Calculations on fluorite-type cobalt disilicide (uniaxial strain ε = -1% along [111]) with LAK yield a volume per atom of 13 A^3/atom. Experiment gives unstrained CoSi2 (Fm-3m) a volume of 12.87 Å³/atom (diffraction).
Calculations on La2Cu2Zn (Immm) with DFT-PBEsol yield a longitudinal wave velocity of the polycrystalline aggregate of 3.466 km s⁻¹, an isotropic aggregate V_S of 1.566 km s⁻¹ and an elastic Debye temperature θ_D of 190.8 K.
Calculations on Sr2PtCu (R3m) with PBEsol+SOC yield a N(E) within ~0.2 eV of E_F of 0.702 states/eV per atom.
With DFT-r2SCAN, we obtain for TaNb5Ru2 (I4/mmm) a frequency of the lowest Γ-point optical mode (negative values denote imaginary frequencies) of 122.5 cm⁻¹.
With DFT-PBEsol, we obtain for Pb2BiNbO6 (C2/m) a K_0 of 122 GPa.
With DFT-r2SCAN, we obtain for α-magnesium (uniaxial strain ε = -2.4% along [11-20]) a unit cell dimension c of 5.139 Å, a density of 1.811 g/cc, a nearest-neighbor distance averaged over all atoms of 3.115 Å, a shortest Mg–X distance (X in the first shell) of 3.115 Å, a longest Mg bond length in the first coordination shell of 3.191 Å and an average strain perpendicular to the loading direction of 0.631 %. When unstrained Mg (P63/mmc) is measured, the density is 1.74 g/cm³ (cast). When unstrained Mg (cph, P63/mmc) is measured, a = 3.21, c = 5.21 Å.
With DFT-PBEsol, we obtain for K2AuCuS2 (C2/m) a frequency of the lowest Γ-point optical mode (negative values denote imaginary frequencies) of 36.45 cm⁻¹, an average ε_∞ of 5.357 and an orientationally averaged refractive index in the long-wavelength limit of 2.314.
With DFT-PBEsol, we obtain for BeMg2Zn2Te5 (R3m) an elastic Debye temperature θ_D of 208.6 K.
Calculations on MoPt3 (I4/mmm) with SCAN+rVV10 yield a N(E) within ~0.2 eV of E_F of 0.677 states/eV per atom and a mean magnitude of the group velocity on the Fermi surface of 4.836 10⁵ m/s.
Calculations on Ba6SrCa2Zn3 (Cmm2) with r²SCAN+rVV10 yield a volume per atom of 43 A^3/atom.
Calculations on TiTeSe4 (C2/m) with rVV10 yield a frequency of the lowest Γ-point optical mode (negative values denote imaginary frequencies) of -74.59 cm⁻¹.
Calculations on PdSb2 (palladium diantimonide) (Pnnm) (uniaxial strain ε = +2.4% along [010]) with DFT-PBEsol yield a N(E) within ~0.2 eV of E_F of 0.396 states/eV per atom, an E_strain of 5.754 meV per atom and a uniaxial normal stress (compression negative) of 3.195 GPa.
With PET-OMAD-S (machine-learned potential), we obtain for In3B2AsSb4 (R3m) (remark: doubtful: the cell isn't fully relaxed; without LO-TO splitting) a highest Γ-point phonon frequency of 575 cm⁻¹.
Calculations on NbZnCu4 (F-43m) with DFT-HSE06 (remark: without LO-TO splitting) yield a highest Γ-point phonon frequency of 356 cm⁻¹.
With HISS, we obtain for In7N2P4As (R3m) (-0.75% uniaxial strain along [11-20]) a calculated band gap E_g of 0.0 eV.
Calculations on InAlPAs (R3m) (P = 1 GPa) with GFN1-xTB (tight binding) yield a volume per atom of 23 A^3/atom.